First-principles data

Ir3Lu (space group P63/mmc) by DFT (PBE) => bulk elastic modulus 212 GPa
Ta2TiV6 (space group I41/amd) by DFT (PBE) => bulk elastic modulus 180 GPa
LaPtAu (space group Pnma) by r²SCAN+rVV10 => bulk elastic modulus 111 GPa
B2FeHV2 (space group P4/mbm) by r2SCAN meta-GGA => bulk elastic modulus 257 GPa
GdIrSnH2 (space group P63/mmc) by r2SCAN meta-GGA => bulk elastic modulus 111 GPa
C2LaNi (space group Amm2) by r2SCAN meta-GGA => bulk elastic modulus 141 GPa
Ag4La3Sn4 (space group Immm) by r2SCAN meta-GGA => bulk elastic modulus 72 GPa
B2CoIr2Sc (space group Cmmm) by r2SCAN meta-GGA => bulk elastic modulus 263 GPa
As2CaO6 (space group P-31m) by DFT (PBE) => bulk elastic modulus 116 GPa
Gd2IMn2 (space group P63/mmc) by r²SCAN+rVV10 => bulk elastic modulus 47 GPa
Re2P (space group Pnma), no spin by r2SCAN meta-GGA => bulk elastic modulus 316 GPa; vs experimental value: Re2P (Pnma): bulk modulus 304 GPa (powder)
KPdPtZn3 (space group P-6m2) by r2SCAN meta-GGA => bulk elastic modulus 76 GPa
TlBiTe2 (space group P63/mmc) by r²SCAN+rVV10 => bulk elastic modulus 35 GPa
Be3Hf2Ni (space group R-3m) by r2SCAN meta-GGA => bulk elastic modulus 130 GPa
AgInLa2S2Se3 (space group Cmc21) by r²SCAN+rVV10 => bulk elastic modulus 74 GPa
As2BaZn2 (space group P-3m1) by r2SCAN meta-GGA => bulk elastic modulus 58 GPa
B6Be3Pr4Si3 (space group Amm2) by DFT (PBE) => bulk elastic modulus 111 GPa
CsNaH2 (space group I-42d) by r2SCAN meta-GGA => bulk elastic modulus 13 GPa
gamma-FeH2Ti (space group Cmmm) by r2SCAN meta-GGA => bulk elastic modulus 162 GPa
TaVP (space group Pnma) by r2SCAN meta-GGA => bulk elastic modulus 241 GPa
Nb4H7 (space group P-43m) by r2SCAN meta-GGA => bulk elastic modulus 188 GPa
Cd4CsSb3 (space group P4/mmm) by r²SCAN+rVV10 => bulk elastic modulus 27 GPa